DFT results

As2 Nb5 P4 Ta1 (#44) (biaxial ε<sub>∥</sub> = -1%, (001) plane) was studied in r2SCAN meta-GGA, where its lattice constant a equals 3.339 Å, its lattice constant b equals 3.342 Å, its lattice constant c equals 35.03 Å, its density equals 7.811 g/cm³, its mean distance to the nearest neighbour equals 2.543 Å and its shortest distance from Nb to its first shell of neighbours equals 2.527 Å. Cd1 Mg2 Se4 Zn1 (#8) (biaxial ε<sub>∥</sub> = -0.8%, (001) plane) was studied in r2SCAN meta-GGA, where its lattice constant a equals 15.35 Å, its lattice constant b equals 4.155 Å, its lattice constant c equals 7.286 Å, its density equals 4.360 g/cm³, its mean distance to the nearest neighbour equals 2.520 Å and its shortest distance from Zn to its first shell of neighbours equals 2.465 Å. Na2 Nb1 O4 Tl1 (#121) (biaxial ε<sub>∥</sub> = -1%, (001) plane) was studied in r2SCAN meta-GGA, where its lattice constant a equals 5.826 Å, its lattice constant c equals 7.764 Å, its density equals 5.132 g/cm³, its mean distance to the nearest neighbour equals 2.087 Å, its shortest distance from Na to its first shell of neighbours equals 2.303 Å and its longest distance from Na to its first shell of neighbours equals 2.303 Å. LaYTa2O8 (P2) (+2.4% biaxial strain in the (001) plane) was studied in r2SCAN meta-GGA, where its lattice constant a equals 5.338 Å, its lattice constant b equals 5.738 Å, its lattice constant c equals 5.305 Å, its density equals 7.381 g/cm³, its mean distance to the nearest neighbour equals 1.996 Å and its shortest distance from Ta to its first shell of neighbours equals 1.877 Å. SrIn2O4 (Pnma) was studied in r2SCAN meta-GGA, where its lattice constant a equals 9.847 Å, its lattice constant b equals 3.275 Å, its lattice constant c equals 11.54 Å, its density equals 6.806 g/cm³, its mean distance to the nearest neighbour equals 2.225 Å and its shortest distance from In to its first shell of neighbours equals 2.146 Å. As measured, it has a = 9.809, b = 3.265, c = 11.449 Å (diffraction, on the paper's own axes). Within DFT (PBEsol), Cu3 Dy1 Ga2 (#191) is found to have a lattice constant a of 5.198 Å, a lattice constant c of 3.970 Å, a density of 8.805 g/cm³ and a mean distance to the nearest neighbour of 2.574 Å. Within r2SCAN meta-GGA, Al4 N1 Sb3 (#121) (uniaxial strain ε = +4.5% along [110]) is found to have a lattice constant a of 5.877 Å, a lattice constant c of 10.81 Å, a density of 4.336 g/cm³, a mean distance to the nearest neighbour of 2.229 Å, a shortest distance from Al to its first shell of neighbours of 1.957 Å and a longest distance from Al to its first shell of neighbours of 1.967 Å. Mn3Si (Pm-3n) was studied in DFT (PBEsol), where its lattice constant a equals 4.395 Å, its density equals 7.548 g/cm³, its mean distance to the nearest neighbour equals 2.262 Å and its mean distance from Mn to its 14 nearest neighbours equals 2.554 Å. In the lab, Mn3Si (high temperature form) shows a density of 6.6 g/cm³ (pycnometry). Cu3 V1 (#123) was studied in r2SCAN meta-GGA, where its lattice constant a equals 2.510 Å, its lattice constant c equals 7.537 Å, its density equals 8.450 g/cm³, its mean distance to the nearest neighbour equals 2.510 Å and its mean distance from Cu to its 12 nearest neighbours equals 2.550 Å. Within DFT (PBEsol), As1 Te1 Y1 (#129) (3 GPa) is found to have a lattice constant a of 3.976 Å, a lattice constant c of 8.800 Å, a density of 6.956 g/cm³, a mean distance to the nearest neighbour of 2.938 Å, a shortest distance from As to its first shell of neighbours of 2.812 Å and a longest distance from As to its first shell of neighbours of 2.988 Å. C4 Mo2 V1 W1 (#25) was studied in r2SCAN meta-GGA, where its lattice constant a equals 2.891 Å, its lattice constant b equals 5.568 Å, its lattice constant c equals 5.015 Å, its density equals 9.764 g/cm³ and its mean distance to the nearest neighbour equals 2.163 Å. Within r2SCAN meta-GGA, S1 Te1 Zn2 (#115) (uniaxial strain ε = -1.6% along [001]) is found to have a lattice constant a of 4.102 Å, a lattice constant c of 5.634 Å, a density of 5.086 g/cm³, a mean distance to the nearest neighbour of 2.442 Å, a shortest distance from S to its first shell of neighbours of 2.391 Å and a longest distance from S to its first shell of neighbours of 2.391 Å. Cs1 F6 K1 Pb1 (#156) (biaxial ε<sub>∥</sub> = -1%, (0001) plane) was studied in r2SCAN meta-GGA, where its lattice constant a equals 6.199 Å, its lattice constant c equals 4.880 Å, its density equals 5.043 g/cm³, its mean distance to the nearest neighbour equals 2.261 Å, its shortest distance from F to its first shell of neighbours equals 2.073 Å and its longest distance from F to its first shell of neighbours equals 2.082 Å. Within r2SCAN meta-GGA, Al2 B4 Hf3 (#155) (uniaxial strain ε = +0.8% along [1-100]) is found to have a lattice constant a of 6.024 Å, a lattice constant c of 10.75 Å, a density of 9.378 g/cm³, a mean distance to the nearest neighbour of 2.106 Å, a shortest distance from B to its first shell of neighbours of 1.785 Å and a longest distance from B to its first shell of neighbours of 1.791 Å. Within r²SCAN+D3(BJ), TeS2 (C2) (+2.4% biaxial strain in the (100) plane) (remark: doubtful: two programs disagree under rev-vdW-DF2) is found to have a lattice constant a of 7.627 Å and a lattice constant b of 4.285 Å. Within r2SCAN meta-GGA, Fe2 Ni1 Re1 (#123) (2.5 GPa) is found to have a lattice constant a of 3.555 Å, a lattice constant c of 3.722 Å, a density of 12.59 g/cm³, a mean distance to the nearest neighbour of 2.514 Å and a mean distance from the Re site to its 12 nearest neighbours of 2.554 Å. Within r2SCAN meta-GGA, As3 In4 P1 (#115) is found to have a lattice constant a of 4.286 Å, a lattice constant c of 12.10 Å, a density of 5.343 g/cm³ and a mean distance to the nearest neighbour of 2.616 Å. Within r2SCAN meta-GGA, Mg2 O3 Zn1 (#71) (8 GPa) is found to have a lattice constant a of 2.949 Å, a lattice constant b of 4.162 Å, a lattice constant c of 8.837 Å, a density of 4.960 g/cm³, a mean distance to the nearest neighbour of 2.066 Å and a shortest distance from Zn to its first shell of neighbours of 2.081 Å. C1 Ge6 Si1 (#6) was studied in DFT (PBEsol), where its lattice constant a equals 6.551 Å, its lattice constant b equals 3.809 Å, its lattice constant c equals 6.606 Å, its density equals 5.085 g/cm³, its mean distance to the nearest neighbour equals 2.204 Å and its β of the conventional cell equals 109.5 °. Within r2SCAN meta-GGA, Ir2 Nb3 Ti3 (#25) is found to have a lattice constant a of 5.082 Å, a lattice constant b of 5.087 Å, a lattice constant c of 5.046 Å, a density of 10.27 g/cm³ and a mean distance to the nearest neighbour of 2.602 Å. Within r2SCAN meta-GGA, Sc2HfAlC (P4/mmm) is found to have a lattice constant a of 4.466 Å, a lattice constant c of 4.482 Å, a density of 5.710 g/cm³, a mean distance to the nearest neighbour of 2.420 Å and a mean distance from Al to its 12 nearest neighbours of 3.162 Å. gallium selenide (#8) was studied in rVV10, where its lattice constant a equals 6.661 Å, its lattice constant b equals 3.848 Å, its lattice constant c equals 8.303 Å, its density equals 4.817 g/cm³, its mean distance to the nearest neighbour equals 2.496 Å and its mean distance from Se to its 3 nearest neighbours equals 2.514 Å. Experimentally, GaSe (hexagonal (lamellar)) has a density of 5.01 g/cm³. Within r2SCAN meta-GGA, Cs3RbLi2P2 (Pm) (+1.5% uniaxial strain along [100]) is found to have a lattice constant a of 6.663 Å, a lattice constant b of 6.306 Å, a lattice constant c of 6.934 Å, a density of 3.352 g/cm³, a mean distance to the nearest neighbour of 3.029 Å and a shortest distance from Cs to its first shell of neighbours of 3.637 Å. Ag1 In1 Zr4 (#10) was studied in r2SCAN meta-GGA, where its lattice constant a equals 4.334 Å, its lattice constant b equals 4.352 Å, its lattice constant c equals 7.257 Å, its density equals 7.468 g/cm³, its mean distance to the nearest neighbour equals 3.070 Å and its mean distance from Ag to its 12 nearest neighbours equals 3.137 Å. Sr2CAs2ClBr (Cm) (-1.5% uniaxial strain along [010]) was studied in HSE06 hybrid DFT, where its lattice constant a equals 9.001 Å, its lattice constant b equals 5.373 Å, its lattice constant c equals 8.975 Å, its density equals 3.607 g/cm³, its mean distance to the nearest neighbour equals 2.444 Å and its shortest distance from C to its first shell of neighbours equals 1.748 Å. Within HSE06 hybrid DFT, Sr3Sc2O5Te (P4/mmm) is found to have a lattice constant a of 4.130 Å, a lattice constant c of 11.20 Å, a density of 4.873 g/cm³ and a mean distance to the nearest neighbour of 2.338 Å. Within r2SCAN meta-GGA, Ba1 O4 Sr1 (#65) (biaxial ε<sub>∥</sub> = +0.5%, (100) plane) is found to have a lattice constant a of 5.207 Å, a lattice constant b of 6.797 Å, a lattice constant c of 5.247 Å, a density of 5.168 g/cm³, a mean distance to the nearest neighbour of 1.876 Å and a shortest distance from Sr to its first shell of neighbours of 2.652 Å. Within DFT (PBEsol), H4 Li1 Na3 Te4 (#1) (remark: doubtful) is found to have a lattice constant a of 6.321 Å and a lattice constant c of 8.578 Å. Al1 Cd1 Cu1 S3 (#8) (biaxial ε<sub>∥</sub> = -1%, (001) plane) was studied in HSE06 hybrid DFT, where its lattice constant a equals 12.75 Å, its lattice constant b equals 3.812 Å, its lattice constant c equals 5.617 Å, its density equals 4.028 g/cm³, its mean distance to the nearest neighbour equals 2.299 Å and its shortest distance from Cd to its first shell of neighbours equals 2.499 Å. Within rVV10, TiSn3S3Se5 (P3m1) (-0.8% uniaxial strain along [1-100]) is found to have a lattice constant a of 3.766 Å, a lattice constant c of 24.03 Å, a density of 5.013 g/cm³, a mean distance to the nearest neighbour of 2.640 Å, a shortest distance from S to its first shell of neighbours of 2.431 Å and a longest distance from S to its first shell of neighbours of 2.645 Å. Mo4 Nb1 Ta1 (#164) was studied in r2SCAN meta-GGA, where its lattice constant a equals 4.499 Å, its lattice constant c equals 5.584 Å, its density equals 11.16 g/cm³ and its mean distance to the nearest neighbour equals 2.752 Å. Be1 Cd1 S1 Se1 (#26) was studied in r2SCAN meta-GGA, where its lattice constant a equals 3.843 Å, its lattice constant b equals 6.864 Å, its lattice constant c equals 6.316 Å, its density equals 4.634 g/cm³, its mean distance to the nearest neighbour equals 2.256 Å and its mean distance from Be to its 4 nearest neighbours equals 2.205 Å.